anorthite (CaAl2Si2O8) (P-1): calculated and measured properties

Transverse speed of sound. Calculations give 3.97 km/s with r²SCAN. Experiment gives 3.75 km/s (Ca-feldspar), 3.8 km/s (anorthite) and 3.93 km/s (anorthite, polycrystal, 298 K, hot-isostatic-pressed, ambient pressure, ultrasonic interferometry).

Static dielectric constant. Calculations give 7.24 with r²SCAN. Experiment gives 7.4 (anorthite, ceramic, microwave frequency), 6.9 (anorthite, at 1 MHz) and 7.05 (anorthite, 60 Hz, 250 mesh powder in liquid, powder in dielectric liquid).

Poisson's ratio. Calculations give 0.29 with r²SCAN. Measurements give 0.303 (Ca-feldspar).

Volume. Calculations give 12.7 Å³/atom with r²SCAN+rVV10 and 12.84 Å³/atom with r²SCAN. Measurements give 12.85 Å³/atom (diffraction), 12.86 Å³/atom (diffraction) and 12.87 Å³/atom (diffraction).

Longitudinal speed of sound. Calculations give 7.32 km/s with r²SCAN. Measurements give 7.05 km/s (Ca-feldspar), 7.29 km/s (plagioclase, polycrystal), 7.21 km/s (anorthite) and 7.28 km/s (anorthite, polycrystal, 298 K, hot-isostatic-pressed, ambient pressure, ultrasonic interferometry).

Debye temperature. Calculations give 564 K with r²SCAN. Experiment gives 546 K (298 K, from elastic constants).

Young's modulus. Calculations give 113 GPa with r²SCAN and 113 GPa with r²SCAN+rVV10. In the lab it is 99 GPa (Ca-feldspar).

Formation energy. Calculations give -3.275 eV/atom with r²SCAN+rVV10 and -3.242 eV/atom with r²SCAN. In the lab it is -4231.9 kJ/mol, or -3.3739 eV/atom (formation enthalpy, anorthite, 298 K, calorimetry), -983.6 kcal/mol, or -3.281 eV/atom (formation enthalpy, anorthite, single crystal, 298 K) and -1007.8 kcal/mol, or -3.3616 eV/atom (formation enthalpy, anorthite, 298.15 K).